First-principles data

SrPtAs (P-6m2), (11-20) slab, 10.6 Å thick | GGA-PBEsol | specific surface energy: 1.0 J/m2
CrTi2MoN4 (P3m1), (11-20) surface, 4.2 Å film | GGA-PBEsol | calculated electronic band gap: 0.0 eV
Sc3Ta2NbC6, film, in (010) orientation,, approximately 14 Å in thickness, {11-20}-oriented in the parent hexagonal frame, zirconium in place of the outermost scandium | HISS | electron work function: 3.9 eV
Sc4NiCu2Ga (R-3m), (11-20) slab, 6.8 Å thick | HSE | electron work function: 3.6 eV
Sr3CaPt2Pd (R3m) | SOGGA11 | formation energy from the elements: -0.5 eV per atom
Sc5Bi4Te (I4/m), (110) slab, 13.2 Å thick | N12 (remark: doubtful: it includes the strain energy of another functional's geometry) | specific surface energy: 0.7 J/m2
MgCd5Se2Te4 (P3m1), neutral Se vacancy (site 1 of 2), 36-atom cell, from the pure elements | rev-vdW-DF2 (remark: doubtful: it includes the strain energy of another functional's geometry) | defect formation enthalpy ΔHf: 2.6 eV
UCuAs2 (P4/nmm), silver-on-copper substitution (AgCu), 1 out of 8 | HSE (remark: doubtful: it includes the strain energy of another functional's geometry) | ΔE_sub: 0.5 eV
Na3LaCl6 (R-3), (11-20) slab, 10.5 Å thick | r²SCAN | electron affinity: 2.9 eV
EuAuAs (P63/mmc) | GGA-PBEsol | magnetic moment per atom: 2.3 Bohr magnetons per atom [experimental value: saturation moment per atom = 2.167 μB (in a saturating field, in the basal plane, 2 K, magnetisation isotherm)]
InAl2AsSb2 (Imm2) | optB88-vdW | calculated largest energy gap near the Fermi level: 0.767 eV | calculated gap between the highest occupied and lowest unoccupied levels: 0.767 eV
In6Ga2PtO8 (Fm-3m) | HSE | mean atomic volume: 15 Å3/atom
Ta3B4 (Immm), indium-on-tantalum substitution (InTa) (7-fold site), 1 out of 15 | r²SCAN | DOS within ~0.4 eV of EF: 0.236 states/eV per atom
HfZrTiSnS8 (P2/m) | HSE06+D3(BJ) | calculated electronic band gap: 0.8 eV
LaPtAuSi2 (P4/nmm), (100) slab, 12.9 Å thick | optB86b-vdW (remark: doubtful: it includes the strain energy of another functional's geometry) | specific surface energy: 1.5 J/m2
WMo5Al2 (P-4m2), manganese-on-tungsten substitution (MnW), 1 out of 4 | HSEsol | DOS within ~0.4 eV of EF: 0.378 states/eV per atom